DFT results

Crystal  Space group  Functional  Remark  Volume [Å³/atom]  measured
monoclinic Ag2SiS3  P21/c  SevenNet-l3i5 (machine-learned potential)  -  22.2  -
tetragonal Ag4Pd5Pt  P4/mmm  r²SCAN  -  15.8  -
hexagonal Zn2Ag8SrBa  P-6m2  MACE-MPA-0 (machine-learned potential)  -  22.7  -
CaCu9Cd2  P4/mbm  r²SCAN  -  14.4  -
monoclinic NiVGe  P21/m  r²SCAN+rVV10  -  12.4  -
monoclinic ZnKAsO4  C2  HSE  -  17.5  -
monoclinic tantala (Ta2O5)  C2/m  r²SCAN  doubtful: two programs disagree under PBEsol  17.5  Ta2O5 (Pmmm): volume = 12.73 Å³/atom (diffraction)
orthorhombic Cd9Y2Ce  Immm  PET-OMat-S (machine-learned potential)  -  23.8  -
tetragonal Sn4CoMn  I422  GGA-PBEsol  -  18.3  -
Cs4Se2Te3S  P1  GGA-PBEsol  -  39.5  -
tetragonal PtRuHfSi2  I-4m2  r²SCAN  -  15.4  -
orthorhombic ZnCo2Sc  Cmcm  r²SCAN  doubtful: it relaxed to a cell whose proportions differ from the given one's by over 8%  13.8  -